* rock-salt KCl in Fm-3m, (001) surface, 9.3 Å film: PBEsol surface energy 0.1 J/m²; vs experimental value: surface energy 0.11 J/m² ((001) face, extrapolated to 0 K, cleavage or contact angle)
* (10-11)-oriented mitrofanovite Pt<sub>3</sub>Te<sub>4</sub> surface, 10.3 Å thick film: PET-OMAD-S (machine-learned potential) surface energy 0.9 J/m²
* InAlSc<sub>3</sub>N<sub>5</sub> in Cm: r2SCAN computed band gap 1.6 eV
* Zn2InAl3O8 in Cm, Li substituting for Zn (site 2 of 2), 1 in 4: r2SCAN+D3(BJ)-ATM (remark: doubtful: it includes the strain energy of another functional's geometry) substitution energy 0.9 eV
* Cu<sub>2</sub>SrSb<sub>2</sub> in P4/nmm: PBEsol density of states within about 0.2 eV of the Fermi level 0.314 states/eV per atom
* Ge<sub>5</sub>Si in Cm, neutral germanium vacancy (next to 2 Ge and 2 Si), cell size N<sub>atoms</sub> = 30: optB88-vdW (remark: doubtful) net spin moment of the cell 0.366 μB, largest spin moment on one atom 0.121 μB
* (11-20)-oriented CuPt-ordered Ga<sub>0.5</sub>Al<sub>0.5</sub>As surface, 8.0 Å thick film: BLYP computed smallest direct gap 1.576 eV
* Ge<sub>3</sub>C in P3m1, neutral interstitial germanium, cell size N<sub>atoms</sub> = 32: GFN1-xTB (tight binding) density of states within about 0.4 eV of the Fermi level 0.169 states/eV per atom
* MnS in Cmc2<sub>1</sub>, sulfur-site arsenic, 1 out of 16: optB88-vdW net spin moment of the cell 1 μB, largest spin moment on one atom 4.082 μB
* W<sub>2</sub>MgCdO<sub>8</sub> in P2: HSE06@PBE computed widest gap near the Fermi level 4.852 eV, computed gap between filled and empty levels 4.852 eV
* (010)-oriented NiRuGe<sub>2</sub> surface in Pmc2<sub>1</sub>, 6.2 Å thick film: r2SCAN (remark: doubtful: it includes the strain energy of another functional's geometry) surface energy 2.6 J/m²
* 6H-CdI<sub>2</sub> in P3m1, two-dimensional (2D) nanosheet, 2-layer: LDA computed smallest direct gap 2.376 eV; vs experimental value: CdI2 (P63mc): smallest direct gap 3.8 eV (at an unstated temperature, by optical reflectivity, on a single crystal)
* NiLaC<sub>2</sub> in Amm2: r2SCAN density of states within about 0.2 eV of the Fermi level 0.482 states/eV per atom, mean Fermi velocity 3.021 10⁵ m/s
* (100)-oriented Ti<sub>2</sub>CSi surface in P2<sub>1</sub>/m, 9.3 Å thick film: AM05 (remark: doubtful: it includes the strain energy of another functional's geometry) surface energy 1.6 J/m²
* Ta<sub>2</sub>ScYO<sub>8</sub> in P2, oxygen-site fluorine (next to 1 Ta), 1 out of 16: SevenNet-0 (machine-learned potential) substitution energy 0.5 eV
* GaSc<sub>2</sub>N<sub>3</sub> in Immm, nitrogen-site carbon (site 1 of 2), 1 out of 15: PBEsol lattice constant a 3.123 Å, lattice constant b 4.496 Å, lattice constant c 9.208 Å, mean distance from the doped site to its 6 nearest neighbours 2.219 Å, change in volume per atom 0.908 %
* (10-10)-oriented ZrN surface in P6<sub>3</sub>/mmc, 5.5 Å thick film: PBEsol work function 3.5 eV; vs experimental value: ZrN (Fm-3m): work function 3.9 eV
* MoTaSe<sub>4</sub> in P-6m2, selenium-site arsenic (next to 3 Mo), 1 out of 16: PBEsol (remark: doubtful) density of states within about 0.4 eV of the Fermi level 0.491 states/eV per atom
* (111)-oriented Ag<sub>3</sub>Ni surface in Pm-3m, 9.2 Å thick film: PBEsol (remark: doubtful: it includes the strain energy of another functional's geometry) surface energy 1.2 J/m²
* (100)-oriented Co<sub>2</sub>LaB<sub>2</sub> surface in I4/mmm, 3.6 Å thick film: vdW-DF2 density of states within about 0.2 eV of the Fermi level 0.501 states/eV per atom
* CrTiC<sub>2</sub> in R-3m, neutral titanium vacancy, supercell size: 28 atoms, reference: pure elements: PBEsol formation energy 5.7 eV
* Al<sub>2</sub>AuInP<sub>4</sub> in Pmm2: revPBE+D3(BJ) density of states within about 0.4 eV of the Fermi level 0.356 states/eV per atom
* TiScH<sub>4</sub> in R-3m: PBE density of states within about 0.4 eV of the Fermi level 0.324 states/eV per atom
* (110)-oriented ZnNa<sub>2</sub>GeO<sub>4</sub> surface in C222<sub>1</sub>, 10.9 Å thick film: PBEsol surface energy 0.5 J/m²
* Ti2CN in R-3m, (11-20) surface, 7.6 Å film: PET-MAD-S 1.6 (machine-learned potential) surface energy 3.6 J/m²
* Mg3Ag5 in C222: PET-OMAD-S (machine-learned potential) formation energy -0.2 eV per atom
* MnV<sub>2</sub> in P-3m1: PBE density of states within about 0.2 eV of the Fermi level 0.754 states/eV per atom, mean Fermi velocity 4.000 10⁵ m/s
* RhMo in R-3m, neutral rhodium antisite on the molybdenum site, biaxially strained by -1% in the (0001) plane ({111} in cubic notation), cell of 32 atoms, molybdenum-rich conditions: PET-MAD-S 1.6 (machine-learned potential) formation energy -0.6 eV
* VTi<sub>3</sub>O<sub>8</sub> in C2/m: PBEsol (remark: doubtful) density of states within about 0.4 eV of the Fermi level 0.286 states/eV per atom, spin polarisation near the Fermi level 83.26 %
* Al13Os4 in C2/m, Cd substituting for Al (site 1 of 7), 7.69% Cd: PBE lattice constant a 18.21 Å, lattice constant b 4.203 Å, lattice constant c 7.801 Å, mean distance from the doped site to its 10 nearest neighbours 2.939 Å, change in volume per atom 2.381 %
* RbSO₂F (rubidium fluorosulfite) in P2₁/m, No. 11, (001) face, 13.6 Å film: r2SCAN+rVV10 ionization energy 6.6 eV
* Cd3HgZnTe5 in Cm: PBE0@PBE computed band gap 1.9 eV